DFT results

Formula  Symmetry  Case  lab value  Theory  Remark  Result
HfTiIr4Zn2  P4/mmm, #123  -  -  PET-OMat-S (machine-learned potential)  -  E_form -0.7 eV/atom
V6TaMo  P4/mmm  -  -  DFT (PBEsol)  -  average volume per atom 14 Å^3/atom
MnP-type nickel monogermanide  -  -1.5% uniaxial strain along [010]  -  r²SCAN+rVV10  doubtful  E_strained − E_unstrained 0.746 meV per atom
WPd2  Immm  +3% biaxial strain in the (001) plane, other dimensions held  -  HSE06 hybrid DFT  without LO-TO splitting  highest optical phonon frequency at Γ 213 cm⁻¹
niobium diphosphide  C2/m, #12  -1% biaxial strain in the (001) plane  -  r2SCAN meta-GGA  -  softest optical mode frequency at q = 0 (negative if unstable) 175.8 cm⁻¹
MgAs2O6  P-31m, #162  -2.4% uniaxial strain along [11-20], other dimensions held  -  DFT (PBEsol)  -  softest optical mode frequency at q = 0 (negative if unstable) 189.7 cm⁻¹
BiBr3  C2/m  -0.5% biaxial strain in the (001) plane  -  r²SCAN+rVV10  -  d_max from Bi to its first coordination shell 2.877 Å; strain component in the direction normal to (001) 0.300 %
zinc germanium dinitride  I-42d, #122  -  ZnGeN2 (Pna21): highest zone-centre phonon = 785.9 cm⁻¹ (single crystal, polarized micro-Raman)  HSE06 hybrid DFT  without LO-TO splitting  highest optical phonon frequency at Γ 788 cm⁻¹